monoclinic AlSeCl [C2/m]; r2SCAN+rVV10; CBM effective mass: 0.43 m_0
triclinic C40H20F10O6 [P-1]; r2SCAN+rVV10; energy above hull (E_hull): 379 meV atom⁻¹; cohesive energy (E_coh): 5.33 eV atom⁻¹; ρ: 1.70 g/cm^3
hexagonal ZnEuPH [P63mc]; DFT-r2SCAN; unscreened plasma frequency: 1.03 eV; rms electron group velocity at E_F: 2.09 ×10⁵ m/s; λ × ρ_0: 117 ×10⁻¹⁶ Ω m²; ω_p,min: 1.02 eV; maximum plasma energy ħω_p: 1.04 eV; resistivity scaling figure of merit ρλ for the best axis: 113 ×10⁻¹⁶ Ω m²
tetragonal Ga2Ta2Y [I4/mmm]; DFT-r2SCAN; absorptive part of the interband relative permittivity at 0.5 eV: 30; absorptive part of the interband relative permittivity at 0.75 eV: 13; absorptive part of the interband relative permittivity at 1 eV: 11; absorptive part of the interband relative permittivity at 1.25 eV: 21; absorptive part of the interband relative permittivity at 1.5 eV: 15; absorptive part of the interband relative permittivity at 2 eV: 11
orthorhombic Mn2YbO5 [Pbam]; r2SCAN+U; cell volume per atom: 11 Å^3/atom; vs measured: volume = 10.71 Å³/atom (diffraction)
monoclinic UCu2Rb2Se4 [C2/m]; r2SCAN+rVV10; energy offset ΔE to the next same-spin valence band: 0.28 eV
tetragonal SnCo2U2 [P4/mbm]; DFT-r2SCAN; Fermi-level DOS projected onto U 6d orbitals (per eV per U atom): 0.47; Fermi-level DOS projected onto U 5f orbitals (per eV per U atom): 1.33; Fermi-level DOS projected onto Co 3d orbitals (per eV per Co atom): 0.45; Fermi-level DOS projected onto Sn 5s orbitals (per eV per Sn atom): 0.017; Fermi-level DOS projected onto Sn 5p orbitals (per eV per Sn atom): 0.22
orthorhombic Hf3P2 [Pnma]; DFT-r2SCAN; 450 nm reflectance: 43 %; 550 nm reflectance: 50 %; 633 nm reflectance: 51 %; 650 nm reflectance: 52 %